First-principles data

[HSE06] ZrPtPdZn (F-43m): bulk modulus B0 = 165 GPa
[HSE06] ordered Ge0.5Si3.5C (R3m), -3% biaxial strain in the (0001) plane: atomic volume = 15.6 A^3/atom
[HSE06] Si5C (I-4m2), at 5 GPa: calculated band-gap energy = 0.00 eV
[PBEsol] TaNiP (P-6m2) (remark: doubtful): intrinsic resistivity at 300 K = 51.2 μΩ cm
[PBEsol] C15 NbCr2 (Fd-3m), +1% biaxial strain in the (001) plane (remark: without LO-TO splitting): highest phonon wavenumber at q = 0 (without LO–TO splitting) = 410 1/cm
[HSE03] B1 zinc oxide, +5.4% shear strain between [110] and [001]: calculated band-gap energy = 2.33 eV [experimental value: unstrained ZnO (phase not stated): band gap = 3.4 eV (Zn-excess phosphor)]
[r2SCAN+D4] Rb2LaBiTe4 (P2/m): minimum optical phonon frequency ω_min at the Γ point (imaginary modes negative) = 32.97 1/cm, one-third of the trace of the high-frequency dielectric tensor = 7.207, long-wavelength index of refraction (isotropic average) = 2.684
[PBEsol] SrWF6 (P312) (remark: without LO-TO splitting): highest phonon wavenumber at q = 0 (without LO–TO splitting) = 620 1/cm
[PET-OMAD-S (machine-learned potential)] PdCuSc2 (Fm-3m): formation energy = -0.60 eV per atom
[HSE06] CaBiS3 (C2/m): calculated direct band gap = 2.196 eV
[r²SCAN] ordered Sr0.5Ca1.5PbSnO6 (P1): crystallographic density Dx = 6.576 g/cm³, average nearest-neighbour interatomic distance = 2.137 angstrom, a-axis length = 5.642 angstrom, b = 5.825 angstrom, c = 8.080 angstrom, mean interatomic distance between strontium and its 8 nearest neighbouring atoms = 2.643 angstrom
[r²SCAN] CdCN2 (cadmium cyanamide) (R-3m): a-axis length = 3.556 angstrom, c = 14.58 angstrom, crystallographic density Dx = 4.754 g/cm³, average nearest-neighbour interatomic distance = 1.517 angstrom [experimental value: a = 3.532, c = 14.555 Å (diffraction)]
[evGW0@r2SCAN] spinel magnesium scandium selenide (Fd-3m): calculated direct band gap = 2.805 eV [experimental value: band gap = 2.3 eV (powder, optical absorption)]
[PBEsol] zinc-blende CdS (F-43m), +4.5% shear strain between [001] and [110]: minimum optical phonon frequency ω_min at the Γ point (imaginary modes negative) = 231.5 1/cm
[r²SCAN] LaAgO3 (R-3c), on the lattice of LaCuO3: minimum optical phonon frequency ω_min at the Γ point (imaginary modes negative) = -95.40 1/cm
[r²SCAN] AgAl2AsTe2 (I-4m2): atomic volume = 27.9 A^3/atom